Simulation summary

We ran rVV10 on 1T-CrSe2 and found that its DOS within ~0.2 eV of EF is 0.600 states/eV per atom, its average vF is 3.675 10⁵ m/s, its spin polarization P close to the Fermi level is 66.70 % and its largest on-site spin moment is 2.418 Bohr magnetons. We ran r²SCAN on Hf3WO8 (hafnium tungsten oxide) (P-4m2, No. 115) and found that its formation energy per atom is -3.3 eV per atom. When BaCuSF (P4/nmm) (on the lattice of BaCuSeF) is calculated with WC, the theoretical band-gap energy is 1.6 eV. When unstrained BaCuSF (P4/nmm) is measured, the optical gap is 3.2 eV (at about 300 K). We ran GGA-PBE on CdMnTe2 (Cm) (-0.75% biaxial strain in the (001) plane) (remark: doubtful) and found that its orientationally averaged effective hole mass (harmonic average) is 0.301 m_e. When Al4PAs2Sb (Amm2) is calculated with PET-MAD-S 1.6+D3(BJ) (machine-learned potential), the modulus of rigidity (Hill average) is 37.27 GPa, the Young's modulus (Voigt–Reuss–Hill average) is 94.22 GPa, the frequency of the highest optical mode at Γ in the computed cell is 406.5 cm^-1 and the energy relative to the ordered Pmm2 structure is 15.49 meV atom⁻¹. We ran GGA-PBEsol on AuScZr2O6 (Pmm2) and found that its unit-cell parameter a is 3.994 angstrom, its length of lattice vector b is 8.644 angstrom, its lattice constant c is 4.068 angstrom, its density ρ is 6.153 g/cc and its avg. NN distance rNN is 2.012 angstrom. We ran WC on Nb4AlC3 MAX phase and found that its theoretical band-gap energy is 0.0 eV. When it is measured, the band gap is 0 eV (Ti4AlN3 type, metallic, no gap). When alpha-Sr2VO4 (I4/mmm, No. 139) (biaxially strained by -1.5% in the (110) plane) is calculated with r²SCAN, the out-of-plane strain ε⊥ for the (110) orientation is 1.059 %. When ordered SrZr0.5Ti0.5O3 (I4/m, No. 87) is calculated with GGA-PBE, the volume is 13 A^3/atom. When SnHfSiO6 (P2, No. 3) is calculated with GGA-PBEsol, the minimum first-shell distance around Si is 1.626 angstrom and the longest Si–neighbour distance in the first coordination sphere is 1.626 angstrom. When PtRhCo2 intermetallic (R-3m, No. 166) is calculated with RPBE, the DOS within ~0.2 eV of EF is 1.187 states/eV per atom, the average vF is 3.402 10⁵ m/s, the spin polarization P close to the Fermi level is -52.29 % and the largest on-site spin moment is 1.892 Bohr magnetons. We ran revTPSS on Sc2LaAlO6 (scandium lanthanum aluminum oxide) (R3, No. 146) (fixed Sc2InAlO6 cell) and found that its theoretical direct band gap is 4.610 eV. We ran PBE0@PBE on TlAlSe2 (thallium aluminum selenide) (I4/mcm, No. 140) ((100) in-plane biaxial strain of +2.25%, no out-of-plane cell relaxation) and found that its theoretical band-gap energy is 1.6 eV. We ran GGA-PBEsol on AuScSn2O6 (Pmm2) (at 5 GPa) and found that its electron band mass is 0.30 m_e. When ordered HfGe0.5Si0.5O4 (Cmm2, No. 35) (fixed Pb2GeSiO8 cell) is calculated with GGA-PBE, the theoretical direct band gap is 1.646 eV. When GeSiO4 (Cmmm) (at 8 GPa) is calculated with GGA-PBE, the lowest q = 0 optical phonon frequency ν_opt (minus sign if imaginary) is 173.9 cm^-1, the mean electronic dielectric constant ε∞ is 3.846 and the mean long-wavelength refractive index is 1.961.